Simulation summary

compound, space group, system, method, remark, result, expt.
L12 Ni3Si, -, -, PET-OMAD-S (machine-learned potential), without LO-TO splitting, highest-frequency Γ mode without LO–TO splitting 339 cm^-1, -
IrPt2, No. 164, -, optB88-vdW, -, theoretical band gap 0.00 eV, -
CsBe4As3, No. 123, -, DFT-PBEsol, -, C13 24.06 GPa; C33 76.70 GPa; C44 34.77 GPa; VRH Poisson's ratio 0.204; polycrystalline P-wave velocity 4.689 km/s; isotropic aggregate VS 2.859 km/s, -
SrMgIn2Zn2, No. 164, -, DFT-PBEsol, -, out-of-plane (c-axis) ρλ product 18.97 10⁻¹⁶ Ω m², -
LaNiMnGe2, No. 22, -, DFT (r2SCAN), -, net magnetization 0.82 μ_B/atom, -
ordered In0.5Ga0.5SeI, No. 1, -, r2SCAN+D3(BJ), -, density 4.926 g/cm³; average distance from each atom to its closest neighbor 2.544 Å; average distance from Ga to its 4 nearest neighbors 2.498 Å; average distance from In to its 4 nearest neighbors 2.646 Å, -
AuCdCuZn, No. 216, -, PET-OMat-S (machine-learned potential), without LO-TO splitting, highest-frequency Γ mode without LO–TO splitting 154 cm^-1, -
Ir2CdAl, No. 123, at the lattice parameters of Ir2ZnAl, hybrid DFT (HSE06), -, minimum optical phonon frequency ω_min at the Γ point (imaginary modes negative) 129.8 cm^-1, -
SrPbO3, No. 148, -, hybrid DFT (HSE06), -, formation energy -1.70 eV atom⁻¹, "SrPbO3 (Pnma): formation enthalpy = -949.4 kJ/mol, or -1.968 eV/atom (powder, 298.15 K, isoperibol solution calorimetry in 6M HCl)"
TaNb3AsBi3, No. 25, -, DFT (r2SCAN), -, density of states within about 0.2 eV of the Fermi energy 0.259 states/eV per atom, -
GaSe, No. 58, -, hybrid DFT (HSE06), -, theoretical band gap 1.95 eV, GaSe (layered): band gap = 2.05 eV
Na3AgBr3I, No. 8, -, r2SCAN+D3(BJ)-ATM, doubtful: it includes the strain energy of another functional's geometry, formation energy -1.45 eV atom⁻¹, -
Li3NbO4, No. 139, P = 9 GPa, DFT-PBEsol, -, minimum optical phonon frequency ω_min at the Γ point (imaginary modes negative) 68.81 cm^-1, -
K2TeBr4, No. 139, -, DFT (r2SCAN), -, εs 7.2, -
SrGa3Si, No. 107, -, DFT-PBEsol, -, theoretical band gap 0.00 eV, -
K2LiBi, Cmcm, -, SCAN, -, electron band mass 0.13 m₀, -
SnS2, No. 227, -, DFT (r2SCAN), without LO-TO splitting, highest-frequency Γ mode without LO–TO splitting 322 cm^-1, "SnS2 (P-3m1): highest zone-centre phonon = 339 cm⁻¹ (single crystal, room-temperature far-infrared reflectivity)"
HfNi4Ga, No. 65, -, DFT-PBEsol, -, bulk modulus B 196 GPa, -
TiNbRu2, P4/mmm, -, WC, -, density of states within about 0.2 eV of the Fermi energy 1.069 states/eV per atom; average vF 3.126 10⁵ m/s, -
AlBNP, No. 25, under uniaxial strain of -1.2% in the [001] direction, hybrid DFT (HSE06), -, density of states within about 0.2 eV of the Fermi energy 0.139 states/eV per atom, -
YCuMnGe2, No. 119, under uniaxial strain of -0.75% in the [110] direction, hybrid DFT (HSE06), without LO-TO splitting, highest-frequency Γ mode without LO–TO splitting 259 cm^-1, -
ZrCuIn, P63/mmc, -, DFT-PBEsol, -, theoretical band gap 0.00 eV, -
MgLiAgTiSe4, No. 82, -, SOGGA, -, electron band mass 0.78 m₀, -
Li2NaTa3O9, No. 164, -, DFT (r2SCAN), -, formation energy -2.82 eV atom⁻¹, -
TaW4Ru, No. 164, -, DFT (r2SCAN), -, density 17.78 g/cm³; average distance from each atom to its closest neighbor 2.704 Å; a-axis length 4.495 Å; c-axis lattice parameter 5.430 Å; average Ru-site bond length (8 nearest neighbors) 2.744 Å, -
ordered BaSe0.25Te0.75, No. 65, -, hybrid DFT (HSE06), -, mean atomic volume 41.9 Å3/atom, -
YSc2Rh3Ni6, No. 12, -, DFT-PBEsol, -, formation energy -0.40 eV atom⁻¹, -
CaMg6La, No. 187, -, DFT-PBEsol, -, mean atomic volume 26.6 Å3/atom, -
YbHgSn, No. 186, -, DFT (r2SCAN), -, density 10.59 g/cm³; average distance from each atom to its closest neighbor 2.964 Å; distance from tin to the closest atom in its first coordination shell 2.886 Å; first-shell Sn bond distance (max.) 3.526 Å, -
alpha-SnS, Pnma, "+3% biaxial strain in the (001) plane, other dimensions held", GW (G0W0 from r2SCAN), -, theoretical Eg (direct) 2.139 eV, "unstrained SnS (alpha-SnS, orthorhombic Pnma): smallest direct gap = 1.3 eV (single crystal, 300 K, spectroscopic ellipsometry)"
Ba4Zr3PbO12, No. 229, -, BEEF-vdW, -, formation energy -3.00 eV atom⁻¹, -
As2Sb2S3Se3, R3m, -, DFT (LDA), doubtful: it includes the strain energy of another functional's geometry, formation energy -0.20 eV atom⁻¹, -